WC run on CoGe (Pm-3m), on the lattice of CoFe (remark: doubtful) finished: magnetic moment = 0.27 μB/atom
PBE run on Ag1 Co2 Pd1 (P-6m2, hexagonal), +1.6% uniaxial strain along [1-100] finished: magnetic moment = 0.98 μB/atom
HSEsol run on Br1 I1 Ni1, two-dimensional (2D) nanosheet, +1% biaxial strain in its plane finished: magnetic moment = 0.67 μB/atom
PBE run on CoNiSi (F-43m) finished: magnetic moment = 0.46 μB/atom
PBEsol run on C36 TiCo2 (P63/mmc) finished: magnetic moment = 0.17 μB/atom
PBE run on C5 Ir9 Ni3 (P-62m, hexagonal) finished: magnetic moment = 0.21 μB/atom
r2SCAN run on Ag4CoNi3O8 (C2/m) finished: magnetic moment = 0.06 μB/atom
PBE run on spinel iron chromium sulfide finished: magnetic moment = 0.29 μB/atom; vs experiment: saturation moment per atom = 0.214 μB (spinel)
PBEsol run on C6 Si5 V1 (P3m1, trigonal), spins ferromagnetic finished: magnetic moment = 0.04 μB/atom
PBE run on Nb1 O6 Ru1 Sr2 (P4/mmm, tetragonal) finished: magnetic moment = 0.11 μB/atom
PBE+D3(BJ) run on I4 Mn1 Pb1 (R-3m, rhombohedral), -0.5% biaxial strain in the (0001) plane finished: magnetic moment = 0.83 μB/atom
PBEsol run on B2 Mn2 Ti1 V1 (Fmm2, orthorhombic), +4.5% shear strain between [010] and [100] finished: magnetic moment = 0.10 μB/atom
LDA run on ordered VS₀.₅Se₁.₅ (P3m1, trigonal), +1% biaxial strain in the (0001) plane finished: magnetic moment = 0.19 μB/atom
LDA run on manganese metagermanate ilmenite, at 20 GPa finished: magnetic moment = 0.00 μB/atom
PBE run on MnZnOS (P3m1), -0.75% uniaxial strain along [0001] finished: magnetic moment = 1.25 μB/atom
LDA run on Mn2PtGa (Pmmm) finished: magnetic moment = 0.00 μB/atom
PBEsol run on Co1 Hf1 Pt1 Si2 (Cmme, orthorhombic) finished: magnetic moment = 0.02 μB/atom
r2SCAN run on Ca1 O6 Ru2 Sr1 (P4/mmm, tetragonal), at 8 GPa (remark: doubtful) finished: magnetic moment = 0.40 μB/atom
PBEsol run on Co1 Fe1 Ni4 Pt2 (Pmmm, orthorhombic) finished: magnetic moment = 1.04 μB/atom
SCAN run on Cr1 Na1 S4 Te1 (P2/m, monoclinic), -4.5% uniaxial strain along [010] finished: magnetic moment = 0.43 μB/atom
SCAN run on half-Heusler ErNiSb (F-43m) finished: magnetic moment = 1.00 μB/atom
PBE run on Ge6 Hf4 Ni7 (Im-3m, cubic) finished: magnetic moment = 0.00 μB/atom
LDA run on MnNiAl2 (P4/mmm) finished: magnetic moment = 0.48 μB/atom; vs experiment: Ni0.5Mn0.5Al (alloy, Pm-3m): saturation moment per atom = 0.385 μB (4 K, vibrating sample magnetometry)
PBEsol run on Co3 Ru1 Si4 (R3, rhombohedral) finished: magnetic moment = 0.10 μB/atom